At the HSE12+SOC level, tetragonal Ga₂PdRh₂MnTi₂ [P4̄m2] shows a computed VBM–CBM gap of 0.00 eV. According to MS-B86bl, Sc4RuCo [I422] (at 6 GPa) has a computed VBM–CBM gap of 0.00 eV. At the CAM-B3LYP level, trigonal ZrCdF₆ [P3̄1c] (under biaxial strain of -1.5% in the (0001) plane) shows a computed VBM–CBM gap of 11.31 eV. At the LAK level, Ru2PtNiAl4 [P4mm] shows a computed VBM–CBM gap of 0.00 eV. According to HSE06+D3, trigonal Zr₅SSe₉ [P3m1] (under biaxial strain of -3% in the (0001) plane) has a computed VBM–CBM gap of 0.50 eV. According to HSE06, orthorhombic Ca₃GeO [Imma] (+2% uniaxial deformation along [100]) has a computed VBM–CBM gap of 0.54 eV. Experimentally, Ca3GeO (Imma) has an optical gap of 0.8 eV (from a Tauc plot for a direct gap, at room temperature, by diffuse reflectance, on a pressed powder). At the rVV10 level, cubic CoO [F4̄3m] (noncollinear tetrahedral spin configuration) (remark: doubtful: the gap is so narrow that the bands may be crossed or inverted) shows a computed VBM–CBM gap of 0.14 eV. According to HISS+SOC, tetragonal Al₂Ru₂TaGe [I4/mmm] has a computed VBM–CBM gap of 0.00 eV.